GaS (R-3m), sheet, 2 layers by r2SCAN+rVV10 -> theoretical band gap 2.4 eV [measured: GaS (3-layer polytype, R-3m): band gap = 2.55 eV (film, room-temperature photoluminescence)]
Ti$_2$ZrHf$_2$N$_5$ (I4/mmm), (110) facet, 8.8 Å thin film by PBEsol -> theoretical band gap 0.0 eV
yttrium(III) oxide (R$\bar{3}$c), (0001) facet, 10.1 Å thin film by PBE -> theoretical band gap 2.3 eV [measured: bulk Y2O3 (Ia-3): band gap = 5.5 eV]
Hf2CSi (Pmn21), (100) surface, 8.0 Å film by r2SCAN+rVV10+SOC -> theoretical band gap 0.0 eV
In4Te2SeS, sheet by HSE06 -> theoretical band gap 2.0 eV
tiemannite (mercury(II) selenide), (110) facet, 15.5 Å thin film by PBEsol (remark: doubtful: the gap is so narrow that the bands may be crossed or inverted) -> theoretical band gap 0.1 eV [measured: bulk HgSe (F-43m): band gap = 0.0 eV (zero-gap material)]
Sn$_2$Hf$_2$Se$_3$S$_5$ (Cm), two-dimensional (2D) nanosheet, 1 monolayer by HSE03 -> theoretical band gap 0.6 eV
AlGaN2 (Pca21), (100) surface, 8.2 Å film by PBE -> theoretical band gap 2.0 eV
ZnMgO$_2$ (R3m), (11$\bar{2}$0) facet, 4.8 Å thin film by HSE03 -> theoretical band gap 3.3 eV [measured: ZnMgO2 (alloy, P63mc): band gap = 4.5 eV (film)]
TiZrBa$_2$O$_6$ (Fm$\bar{3}$m) by PBE -> theoretical band gap 2.4 eV [measured: TiZrBa2O6 (alloy, Pm-3m): band gap = 3.3 eV (diffuse reflectance)]
LiPS$_3$ (C2/m), (110) facet, 22.5 Å thin film by vdW-DF2 -> theoretical band gap 1.9 eV
B3AlP2As2 (Cm), (010) surface, 8.5 Å film by HSE06+D3(BJ) -> theoretical band gap 1.1 eV
zinc-blende cadmium(II) telluride by HSE06@PBE -> theoretical band gap 1.5 eV [measured: band gap = 1.5 eV (sphalerite, at Γ)]
TiHfSi$_2$ (P2$_1$/m) by WC -> theoretical band gap 0.0 eV
PdSe (P63/mmc), (11-20) surface, 5.7 Å film by r2SCAN -> theoretical band gap 0.0 eV [measured: PdSe (B34, P42/m): band gap = 0.2 eV (polycrystal, thermal gap, n-type)]
2H-CdI2 (P-3m1), sheet, 1 layer by HSE06@PBE -> theoretical band gap 3.3 eV [measured: CdI2 (P-3m1): band gap = 3.48 eV (an indirect gap, at 77 K, by optical absorption, on a single crystal)]
Hg$_5$S$_3$Te$_2$ (R3m) by PBE -> theoretical band gap 0.0 eV
6H-zinc(II) sulfide, (10$\bar{1}$0) facet, 7.8 Å thin film by HSE06@PBE -> theoretical band gap 2.0 eV [measured: bulk ZnS (6H, P63mc): band gap = 3.84 eV]
AuRbO$_2$ (Cmcm), (100) facet, 7.1 Å thin film by HSE06@PBE -> theoretical band gap 2.6 eV
yttrium(III) fluoride (Pnma) by PBE0@PBE -> theoretical band gap 10.9 eV
ZnMgTe$_2$ (R3m), (11$\bar{2}$0) facet, 8.8 Å thin film by HSE06@PBE -> theoretical band gap 2.9 eV
BaSi2 (I41/amd) by PBE -> theoretical band gap 0.0 eV [measured: BaSi2 (Pnma): band gap = 1.24 eV (diffuse reflectance)]
inverse Heusler CoMn$_2$Si, (110) facet, 7.9 Å thin film by PBE (remark: doubtful) -> theoretical band gap 0.0 eV
Ge$_4$SeS$_3$ (Pm) by GW (G₀W₀@PBE) -> theoretical band gap 1.3 eV